formula, space group, case, theory, remark, result, lab value
A15 InNb3, -, "substitutional Ga on the Nb site, 1-in-24 replacement", DFT-r2SCAN, -, length of lattice vector a 5.303 Å; ⟨d⟩ from the doped site to its 14 NNs 3.109 Å; volume change per atom -0.194 %, -
GaSF, -, "substitutional Sn on the Ga site in a sheet, 1-in-12 replacement", HISS, doubtful, E_vac − E_VBM 7.30 eV, -
Cd2Zn5Te7, P1, "Cu substituting for Zn (site 2 of 5), 1 in 10", DFT-HSE06, -, calculated widest band gap in the vicinity of the Fermi level 1.780 eV; calculated energy gap between occupied and unoccupied states 0.000 eV, -
tetragonal Al8Cu3Ni3Ir2, P4mm, "neutral vacant Ir site (8-fold site), 32 atoms per supercell", SCAN+rVV10, -, mean density of states in a window of roughly ±0.4 eV centred on EF 0.300 states/eV per atom, -
TbNbO4, C2/c, "(010) surface, 5.5 Å film", DFT-PBEsol, -, work function Φ 5.17 eV, -
monoclinic GaBPSb, Cm, "substitutional S on the Sb site (site 3 of 3), 1-in-6 replacement", DFT-PBEsol, -, mean density of states in a window of roughly ±0.4 eV centred on EF 0.180 states/eV per atom, -
monoclinic CSi7, C2/m, -, r2SCAN-L, -, mean density of states in a window of roughly ±0.4 eV centred on EF 0.415 states/eV per atom, -
SnI2O6F2, P21, "sheet, 1 layer", r2SCAN+D3(BJ), -, E_vac − E_VBM 7.65 eV, -
L10 NiFe, -, -, MACE-MPA-0 (machine-learned potential), -, V/N 11.4 Å³/atom, volume = 11.49 Å³/atom (diffraction)
PbPoMnO6, P312, -, PBEsol+U, -, calculated widest band gap in the vicinity of the Fermi level 0.206 eV; calculated energy gap between occupied and unoccupied states 0.206 eV, -
AgSi2P3, Cm, -, DFT-PBEsol, -, bulk modulus K 95 GPa, -
trigonal GaCuLa, P31m, "substitutional Pt on the Cu site (next to 3 Ga and 6 La), 1-in-18 replacement", DFT-PBEsol, -, mean density of states in a window of roughly ±0.4 eV centred on EF 0.561 states/eV per atom, -